Computed values

r²SCAN predicts that CuMnF4 [C2/m] has a max. atomic moment of 4.07 Bohr magnetons, a magnetization of 0.64 T and an E(lowest non-FM order) − E(FM) of 17 meV per magnetic atom.

diffusion Monte Carlo on cohesion (with LDA's fixed nodes) predicts that KBaSb [P-62m] has a DMC cohesive energy of 2.76 eV per atom.

r²SCAN gives K5Ni2Sn6As6 [P3m1] a V/N of 28 Å³/atom.

Experimentally, Ta3N5 (Cmcm) has a volume of 12.82 Å³/atom (diffraction). r2SCANh predicts that orthorhombic tantalum(V) nitride has a V/N of 13 Å³/atom.

r²SCAN gives Ba3BiAs [Pnma] a V/N of 46 Å³/atom.

r²SCAN gives La2Os2O11 [I4/mmm] a calculated density of 5.83 g/cm³, a decomposition energy (negative if stable) of 149 meV per atom and a cohesive energy Ec of 5.50 eV per atom.

r2SCAN+U gives PdMoF6 [R-3] a net magnetic moment μ of 0.0 μ_B/atom.

r2SCAN+U gives Rb5Ni2Pd3F15 [P4/mmm] a theoretical Eg of 1.7 eV.

r²SCAN gives Gd2YH4 [R-3m] a ΔHf of -0.6 eV per atom.

r2SCAN+rVV10 gives Tl2CaO2 [P-3m1] a net magnetic moment μ of 0.0 μ_B/atom.

r²SCAN gives NaFe3O2N2 [R-3m] a calculated density of 5.21 g/cm³, a decomposition energy (negative if stable) of 138 meV per atom, a cohesive energy Ec of 4.62 eV per atom and a DOS at EF of 0.03 per eV per atom.

optB86b-vdW predicts that NaSnN [P63mc] has a ΔHf of -0.2 eV per atom.

PBEsol+U+V (U and V by linear response) predicts that βII-lithium manganese silicate (element: Mn) has a PBEsol+U+V max. site moment of 4.09 Bohr magnetons.

PBE gives Ti2Si [Pnma] a V/N of 16 Å³/atom.

r²SCAN predicts that Sr5CdSn3 [P63/mcm] has a max. atomic moment of 0.06 Bohr magnetons, a magnetization of 0.02 T, a modulus of the electron spin polarization P(EF) of 3 % and an E(lowest non-FM order) − E(FM) of 0.3 meV per magnetic atom.

PBE predicts that LiTiNiAl [I-4m2] has a net magnetic moment μ of 0.0 μ_B/atom.

r2SCAN+rVV10 predicts that Na2BeP2 [P-421m] has a calculated density of 2.30 g/cm³, a decomposition energy (negative if stable) of 126 meV per atom and a cohesive energy Ec of 3.08 eV per atom.

Measurements on Sr2NiTeO6 (monoclinic double perovskite, C2/m) find a Néel temperature of 35 K (powder). r2SCAN linear response, Monte Carlo predicts that Sr2NiTeO6 [I4/m] (transition: Néel) has an antiferromagnetic ordering temperature T_N from linear-response exchange parameters of 66 K.

r2SCAN+U predicts that NaMnVO4 [Cmcm] has a calculated density of 3.68 g/cm³ and a decomposition energy (negative if stable) of -11 meV per atom.

r2SCAN+rVV10 predicts that HeAlF3 [Fd-3m] has a V/N of 11 Å³/atom.

r²SCAN gives Li2CaB2O5 [P21/m] a calculated density of 2.34 g/cm³ and a cohesive energy Ec of 5.86 eV per atom.

HSE06 predicts that CsLuO2 [P63/mmc] has a V/N of 18 Å³/atom.

r2SCAN+U+rVV10 gives MnSiTeO6 [P-31c] a max. atomic moment of 4.34 Bohr magnetons, a magnetization of 0.00 T and an E(lowest non-FM order) − E(FM) of -3 meV per magnetic atom.

PBE gives SrCd2Si2 [I4/mmm] (compare: mixture) a DFT-PBE atomic volume of 22.97 Å³/atom and an energy of formation calculated with the PBE functional of -0.207 eV per atom.

r2SCAN+D4 predicts that sulfur dichloride [P21] has a ΔHf of -0.2 eV per atom.

r2SCAN+U gives K2VF5·H2O [C2/c] a ΔHf of -2.6 eV per atom.

Measurements on NaReO4 (I41/a) find a density of 5.24 g/cm³. HSE06 gives scheelite-type sodium perrhenate a theoretical Eg^dir of 5.40 eV, a theoretical energy gap including spin-orbit interaction of 5.35 eV and a calculated density of 5.22 g/cm³.

r2SCAN+rVV10 predicts that cesium manganese chloride [R-3m] has a max. atomic moment of 4.40 Bohr magnetons, a magnetization of 0.00 T and an E(lowest non-FM order) − E(FM) of -48 meV per magnetic atom.

r²SCAN predicts that CsZnScSe3 [Cmcm] has a ΔHf of -1.6 eV per atom.

PBE gives Rb2Mn5Te6 [F222] a net magnetic moment μ of 0.4 μ_B/atom.

In experiments on CrReO4 (C2/m), the volume is 10.23 Å³/atom (diffraction). r2SCAN+U predicts that CrReO4 [I41md] has a V/N of 10 Å³/atom.

r²SCAN predicts that Cs3SrTlPb3 [Cmc21] has a ΔHf of -0.4 eV per atom.